{"formula": "CdI2 (cadmium iodide)", "case": "ultrathin sheet", "xc": "DFT (r2SCAN)", "me* [mₑ]": 0.48}
{"formula": "tetragonal GeScSbTe4", "sg": "I-4m2, tetragonal", "xc": "PET-OMat-S (machine-learned potential)", "remark": "without LO-TO splitting", "top zone-centre optical mode [cm^-1]": 221}
{"formula": "orthorhombic Hf2Mo3SiCN3", "sg": "Imm2, orthorhombic", "xc": "DFT-PBEsol", "remark": "doubtful: the cells may differ in a second way, such as a distortion that only some of them made, so their differences needn't come from the stated change", "mean distance d_avg of the 6 nearest atoms from the Mo site [Å]": 2.332}
{"formula": "orthorhombic TlGaSe2 (thallium gallium diselenide)", "sg": "I222, orthorhombic", "case": "+1% [010] uniaxial strain", "experiment": "unstrained TlGaSe2 (I4/mcm): volume = 26.01 Å³/atom (diffraction)", "xc": "DFT-PBE", "V/N [A^3/atom]": 27.7}
{"formula": "WS2", "case": "sheet, +3.2% uniaxial strain in its plane, at right angles to a shortest lattice vector, other dimensions held", "xc": "HSE06@PBE", "ionisation energy [eV]": 5.85}
{"formula": "hexagonal MnNiAl", "sg": "P6_3/mmc, hexagonal", "case": "+2% [1-100] uniaxial strain", "xc": "WC", "magnetic moment [μ_B/atom]": 1.06}
{"formula": "rhombohedral BiScO3 (bismuth scandate)", "sg": "R3c, rhombohedral", "case": "under biaxial strain of -1.5% in the (0001) plane", "xc": "DFT-PBE", "strain-induced change in total energy [meV atom⁻¹]": 5.589, "half-trace of the in-plane stress tensor (compression negative) [GPa]": -4.313}
{"formula": "SnSiO4", "sg": "P21", "xc": "DFT-PBEsol", "me* [mₑ]": 0.53}
{"formula": "LuGaAl2O6", "sg": "R3", "xc": "MACE-MPA-0 (machine-learned potential)", "formation energy [eV/atom]": -2.97}
{"formula": "rhombohedral CdInAlO4", "sg": "R3m, rhombohedral", "xc": "MACE-MPA-0+D3(BJ) (machine-learned potential)", "G_Hill [GPa]": 38.96, "Young's modulus E in the Hill approximation [GPa]": 107.6, "second-order elastic constant C11 [GPa]": 204.9, "second-order elastic constant C12 [GPa]": 110.8, "second-order elastic constant C13 [GPa]": 113.3, "second-order elastic constant C33 [GPa]": 289.4}
{"formula": "orthorhombic ordered Hf0.5Zr0.5O2", "sg": "Pmmn, orthorhombic", "case": "under biaxial strain of -1% in the (001) plane", "xc": "DFT-PBEsol", "remark": "doubtful", "orientationally averaged effective hole mass (harmonic average) [mₑ]": 1.189}
{"formula": "monoclinic AuAlSb4O12", "sg": "P2/m, monoclinic", "xc": "SevenNet-l3i5 (machine-learned potential)", "lowest zone-center optical phonon frequency (negative if imaginary) [cm^-1]": 25.41}
{"formula": "monoclinic Pt5CoSi2Ge", "sg": "Pm, monoclinic", "case": "under biaxial strain of +2% in the (001) plane", "xc": "DFT-PBEsol", "largest Co–ligand distance in the first coordination shell [Å]": 2.401, "strain perpendicular to the (001) plane [%]": -2.379}
{"formula": "monoclinic GaAlO3", "case": "under biaxial strain of -2% in the (001) plane", "xc": "DFT-PBEsol", "me* [mₑ]": 0.32}
{"formula": "cubic Lu2Mn2O7", "sg": "Fd-3m, cubic", "xc": "DFT-PBEsol", "computed band gap [eV]": 1.17}
{"formula": "NaCl (sodium chloride)", "experiment": "density = 2.17 g/cm³ (halite, from specific gravity), a = 5.63 Å (X-ray diffraction)", "xc": "DFT-PBEsol", "ρ [g/cc]": 2.206, "average distance from each atom to its closest neighbor [Å]": 2.802, "lattice parameter a [Å]": 5.604, "mean distance d_avg of the 6 nearest atoms from the Na site [Å]": 2.802}